First-principles data

crystal; method; volume [Å³/atom]; experiment
Pd; DFT-PBEsol; 14.6; volume = 14.75 Å³/atom (diffraction)